With r2SCAN, we obtain for Pt3Si (space group Pnma) an average volume per atom of 15 Å3/atom.
With r²SCAN+rVV10, we obtain for KCeUS₄ (space group Imma, orthorhombic) an average volume per atom of 31 Å3/atom.
With r2SCAN, we obtain for Cu7Ag (space group I4/mmm) an average volume per atom of 12 Å3/atom.
With r2SCAN, we obtain for Ti₅Si (space group Cmmm, orthorhombic) an average volume per atom of 16 Å3/atom.
Calculations on ScRuGa₃ (space group Pm3̄m, cubic) with r2SCAN yield an average volume per atom of 16 Å3/atom.
With r2SCAN, we obtain for Sr₂RhIrSn₄ (space group Amm2, orthorhombic) an average volume per atom of 24 Å3/atom.
With r2SCAN, we obtain for Hf₄CTe₅ (space group C2/m, monoclinic) an average volume per atom of 25 Å3/atom.
With r2SCAN, we obtain for AgPu₂F₈ (space group C2/m, monoclinic) an average volume per atom of 14 Å3/atom.
With r2SCAN, we obtain for Sr₂Au₄Zn₂Ga (space group I4/mmm, tetragonal) an average volume per atom of 22 Å3/atom.
With r2SCAN, we obtain for Ti₂PdC (space group R3̄m, rhombohedral) an average volume per atom of 13 Å3/atom.
With r2SCAN, we obtain for Ti₈RhPd₃ (space group P4/mmm, tetragonal) an average volume per atom of 16 Å3/atom.
With r²SCAN+U, we obtain for NaCu₂UCl₈ (space group P1̄, triclinic) an average volume per atom of 27 Å3/atom.
Calculations on Ca₂Ga₂Al₅ (space group P4/mmm, tetragonal) with r2SCAN yield an average volume per atom of 20 Å3/atom.
With r²SCAN+rVV10, we obtain for CsK₂Au₃Bi₂ (space group R3̄m, rhombohedral) an average volume per atom of 32 Å3/atom.
With r2SCAN, we obtain for 9R elemental lithium (space group R3̄m, rhombohedral) an average volume per atom of 21 Å3/atom. Measurements on Li (R-3m) find a volume of 21.06 Å³/atom (20 K, diffraction).
With r2SCAN, we obtain for YZnIn (space group P6̄m2, hexagonal) an average volume per atom of 23 Å3/atom.